Task: estimate the r2SCAN result for ordered Hf0.6Zr0.4N (space group R-3m).
Answer: lattice constant a 3.208 Å and lattice constant c 39.49 Å

Task: estimate the LDA result for silicon(IV) oxide (SiO2) (space group Cc).
Answer: lattice constant a 5.075 Å, lattice constant b 8.553 Å, lattice constant c 8.228 Å, density 2.236 g/cm³, mean distance to the nearest neighbour 1.608 Å and β of the conventional cell 92.28 °
When SiO2 (Cc) is measured, a = 18.54, b = 4.99, c = 23.83 Å (X-ray diffraction, on the paper's own axes) and the density is 2.27 g/cm³ (low tridymite (monoclinic), 293 K).

Task: estimate the rev-vdW-DF2 result for ordered Zr0.5Hf0.5Cl3 (space group P-31m).
Answer: lattice constant a 6.301 Å, lattice constant c 5.978 Å, density 3.898 g/cm³, mean distance to the nearest neighbour 2.517 Å and mean distance from Cl to its 2 nearest neighbours 2.533 Å

Task: estimate the PBE result for SnSiGe2 (space group C2/m).
Answer: lattice constant a 13.89 Å, lattice constant b 4.166 Å, lattice constant c 7.229 Å, density 4.709 g/cm³, mean distance to the nearest neighbour 2.490 Å and β of the conventional cell 99.92 °

Q: What does PBE give for ordered WGe0.4Si1.6 (space group C2/m)?
A: The lattice constant a is 8.589 Å, the lattice constant b is 3.254 Å, the lattice constant c is 15.27 Å and the β of the conventional cell is 99.12 °.

Q: What does PBEsol give for Na substituting for Ca in CaPd5 (space group P6/mmm) (under +1.6% of biaxial strain in the (0001) plane, 1 in 6)?
A: The lattice constant a is 5.341 Å, the lattice constant c is 4.332 Å, the mean distance from the doped site to its 18 nearest neighbours is 3.325 Å and the change in volume per atom is -0.127 %.

Q: What does PBEsol give for caesium silver antimony chloride (Cs2AgSbCl6) (space group I4/mmm)?
A: The lattice constant a is 7.470 Å and the lattice constant c is 10.57 Å.

Q: What does PBEsol give for Fe2Co3Ni3 (space group Pmmm)?
A: The lattice constant a is 3.486 Å, the lattice constant b is 3.509 Å and the lattice constant c is 6.931 Å.

Task: estimate the r2SCAN result for aluminum substituting for silicon (site 1 of 4) in Si4CGe3 (space group R3m) (x_Al = 25%).
Answer: lattice constant a 3.672 Å, lattice constant c 38.38 Å, mean distance from the doped site to its 4 nearest neighbours 2.452 Å and change in volume per atom 1.000 %

Q: What does PBEsol give for ZrVC2 (space group P4/mmm)?
A: The lattice constant a is 3.146 Å, the lattice constant c is 4.379 Å, the density is 6.368 g/cm³, the mean distance to the nearest neighbour is 2.190 Å and the shortest distance between two atoms is 2.190 Å.

Task: estimate the r2SCAN result for Au substituting for Pt in half-Heusler ScPtSb (space group F-43m) (1 in 8).
Answer: lattice constant a 6.379 Å, mean distance from the doped site to its 8 nearest neighbours 2.810 Å and change in volume per atom 1.090 %

Task: estimate the PBEsol result for aluminum substituting for silicon in hafnium(IV) silicate (HfSiO4) (space group F-43m) (on 1 of 4 sublattice sites).
Answer: lattice constant a 8.319 Å, mean distance from the doped site to its 4 nearest neighbours 1.753 Å and change in volume per atom 2.658 %

Task: estimate the PBE result for δ-titanium(II) hydride.
Answer: lattice constant a 4.423 Å, density 3.830 g/cm³, mean distance to the nearest neighbour 1.915 Å and shortest distance between two atoms 1.915 Å
As measured, it has a = 4.454 Å (CaF2 type) and a density of 3.75 g/cm³ (fcc).

Q: What does PBEsol give for nickel substituting for aluminum (site 1 of 3) in ordered Al0.5Ga0.5P0.5As0.5 (space group Fmm2) (x_Ni = 12.5%)?
A: The lattice constant a is 7.857 Å, the lattice constant b is 7.851 Å, the lattice constant c is 21.97 Å, the mean distance from the doped site to its 4 nearest neighbours is 2.248 Å and the change in volume per atom is -1.508 %.

Task: estimate the PBE result for InGaAsSb (space group P3m1).
Answer: lattice constant a 4.365 Å, lattice constant c 7.197 Å, density 5.330 g/cm³, mean distance to the nearest neighbour 2.596 Å and shortest distance between two atoms 2.512 Å

Q: What does r2SCAN give for Au substituting for Al in B2 ScAl (space group Pm-3m) (1 in 16)?
A: The lattice constant a is 3.375 Å, the mean distance from the doped site to its 8 nearest neighbours is 2.915 Å and the change in volume per atom is 0.519 %.

Q: What does PBEsol give for bromine substituting for chlorine in NaO3Cl (space group P-1) (on 1 of 6 sublattice sites)?
A: The lattice constant a is 4.177 Å, the lattice constant b is 5.423 Å, the lattice constant c is 6.489 Å, the mean distance from the doped site to its 3 nearest neighbours is 1.676 Å and the change in volume per atom is 1.517 %.

Q: What does r2SCAN give for Bi substituting for Mn in rutile MnF2 (space group P42/mnm) (1 in 8)?
A: The lattice constant a is 4.905 Å, the lattice constant c is 3.426 Å, the mean distance from the doped site to its 6 nearest neighbours is 2.412 Å and the change in volume per atom is 5.650 %.

Task: estimate the PBE result for ordered RuGe0.5Si0.5 (space group P2_1).
Answer: lattice constant a 4.807 Å, lattice constant b 4.817 Å, lattice constant c 4.826 Å, density 9.003 g/cm³, mean distance to the nearest neighbour 2.428 Å and β of the conventional cell 91.06 °

Task: estimate the r2SCAN result for GeC7 (space group P-43m).
Answer: lattice constant a 3.853 Å

Task: estimate the PBE+D3(BJ) result for Zn substituting for In in InGaSe2 (space group R3m) (1 in 7).
Answer: lattice constant a 3.899 Å, lattice constant c 23.82 Å, mean distance from the doped site to its 4 nearest neighbours 2.462 Å and change in volume per atom -1.987 %

Q: What does PBE give for lead titanium oxide (PbTiO3) (space group P-1)?
A: The lattice constant a is 3.798 Å, the lattice constant b is 9.165 Å and the lattice constant c is 9.166 Å.

Q: What does PBEsol give for a (101) slab of Ni2TlS2 (thickness t ≈ 7 Å)?
A: The lattice constant a is 3.718 Å, the lattice constant b is 13.08 Å, the mean distance to the nearest neighbour is 2.297 Å and the height between the outermost atoms is 6.258 Å.

Q: What does r2SCAN give for platinum substituting for silver in Ta2AgAl5 (space group P4/mmm) (on 1 of 4 sublattice sites)?
A: The lattice constant a is 3.895 Å, the lattice constant c is 8.539 Å, the mean distance from the doped site to its 12 nearest neighbours is 2.942 Å and the change in volume per atom is -0.316 %.